First-principles data

GGA-PBEsol predicts that RhPd (I41/amd) (+1% uniaxial strain along [001]) has a density of electronic states g(E) within roughly 0.2 eV on either side of the Fermi level of 1.719 states/eV per atom, a Fermi velocity averaged over the Fermi surface of 3.061 10⁵ m/s, a ΔE vs. the undeformed cell of 0.962 meV/atom and a tension-positive uniaxial stress of 2.155 GPa. r2SCAN+D3(BJ) gives YRu2Cd3 (P6/mmm) (at 5 GPa) a calculated band gap E_g of 0.00 eV. TM predicts that Sn5Si2C7 (R3m) has a calculated band gap E_g of 0.00 eV. r²SCAN gives BaMnZnF6 (P312) a formation energy per atom of -3.23 eV atom⁻¹. LAK gives Mn7CuN2 (P4/mmm) (remark: doubtful: it includes the strain energy of another functional's geometry) a formation energy per atom of -0.23 eV atom⁻¹. MS2 gives Mg2Be2ZnTe5 (R3m) (at 2 GPa) a calculated band gap E_g of 0.00 eV. LDA predicts that La4FeCuCo2Ge8 (Cm) (-3% biaxial strain in the (001) plane) has a density of electronic states g(E) within roughly 0.4 eV on either side of the Fermi level of 0.560 states/eV per atom. GGA-PBEsol predicts that Cr4N (Pm-3m) has a ρ_calc of 7.093 g/cc, an average nearest-neighbor distance of 2.021 Å, an a-axis length of 3.732 Å and a mean first-shell distance ⟨R⟩ for the Cr site of 2.381 Å. mTASK predicts that NaAu3ZrTe4 (P-42m) (-3.6% biaxial strain in the (100) plane, other dimensions held) (remark: doubtful) has a harmonic mean of the directional hole effective masses of 0.523 m_e. TASK predicts that Ba2LaRuO6 (R-3) (-1.6% uniaxial strain along [1-100]) has a highest spin moment of any atom of 2.176 μ_B. As measured, unstrained Ba2LaRuO6 (P-1) has an ordered moment of 1.96 μB (powder, for Ru, neutron diffraction). GGA-PBEsol gives NaLa2TlSe3S (Pm) a mean atomic volume of 28.9 Å3/atom. LDA predicts that Pb2TcO4 (I4/mmm) has a calculated band gap E_g of 0.00 eV. DD-r2SCANH gives C4Cl3CoO4Ge (R3) a calculated minimum direct band gap of 6.749 eV. HSE06+D3(BJ) predicts that ordered W0.5Mo0.5STe (P-3m1) (remark: doubtful: it includes the strain energy of another functional's geometry) has a formation energy per atom of -0.57 eV atom⁻¹. GGA-PBEsol predicts that Zr2Pt3Pd3 (Pmmm) has a mean atomic volume of 15.8 Å3/atom. rigid-ion Morse (force field) predicts that MgAl2GeO6 (R3) has a lowest optical-branch frequency at the BZ center (negative for an imaginary mode) of 223.1 cm^-1.